First-principles data

[r2SCAN meta-GGA] ScZrSi2 [Pmn21]: calculated energy band gap = 0.00 eV
[HSE06 hybrid DFT] infinite-layer CaCuO₂: calculated energy band gap = 2.36 eV; vs observed: band gap 1.5 eV
[r²SCANh] Cs2 O4 Si1 Zn1 [I4̄, #82]: calculated energy band gap = 5.70 eV
[r2SCAN meta-GGA] PmMgAg2 [Fm-3m] (remark: 4f levels left out): calculated energy band gap = 0.00 eV
[HSE06 hybrid DFT] Mo1 O6 Rh2 [P2, #3]: calculated energy band gap = 1.25 eV
[HSE06 hybrid DFT] K1 O4 Re1 [I4̄2m, #121]: calculated energy band gap = 5.69 eV
[HSE06 hybrid DFT] Al1 Dy1 O3 [Pnma, #62] (remark: 4f levels left out): calculated energy band gap = 7.50 eV
[r²SCAN+D4] Ge3 Se1 Te2 [Cm, #8]: calculated energy band gap = 0.56 eV
[HSE06 hybrid DFT] Cu1 Ge3 Li1 Te4 [R3m, #160]: calculated energy band gap = 0.99 eV
[HSE06 hybrid DFT] CsZn2(BO3)Cl2 [R32]: calculated energy band gap = 5.70 eV
[DFT (PBE)] O13 Sc2 Zr5 [P1, #1]: calculated energy band gap = 3.97 eV
[HSE06 hybrid DFT] C1 I2 Lu2 [P3m1, #156]: calculated energy band gap = 1.15 eV
[r²SCAN+rVV10] Pd4 Rb1 S2 [Cmmm, #65]: calculated energy band gap = 0.00 eV
[HSE06 hybrid DFT] Be2SbO2 [P21/c]: calculated energy band gap = 0.57 eV
[r²SCANh] Ba1 C2 O6 Zn1 [I4̄2d, #122]: calculated energy band gap = 5.72 eV
[HSE06 hybrid DFT] Ba3Lu4O9 [R32]: calculated energy band gap = 4.77 eV; vs observed: Ba3Lu4O9 (R3): band gap 5.64 eV (powder, diffuse reflectance)
[r²SCAN+rVV10] Ba2 Bi1 F1 [P4/nmm, #129]: calculated energy band gap = 0.47 eV
[r2SCAN meta-GGA] Cd3 In1 K1 O5 [P2/m, #10]: calculated energy band gap = 0.62 eV
[HSEsol] In3 Na1 Te4 [I422, #97]: calculated energy band gap = 1.47 eV
[r2SCAN meta-GGA] Hf3 Ta5 V16 [P4̄3m, #215]: calculated energy band gap = 0.00 eV
[r2SCAN meta-GGA] B1 Be7 Ni1 [R3m, #160]: calculated energy band gap = 0.00 eV
[HSE06 hybrid DFT] cubic double perovskite Ba₂ZnWO₆: calculated energy band gap = 4.59 eV
[HSE06 hybrid DFT] Lu2Se3 [Pnma]: calculated energy band gap = 1.45 eV
[r²SCAN+rVV10] As2 Rb2 Sn1 [Ibam, #72]: calculated energy band gap = 1.21 eV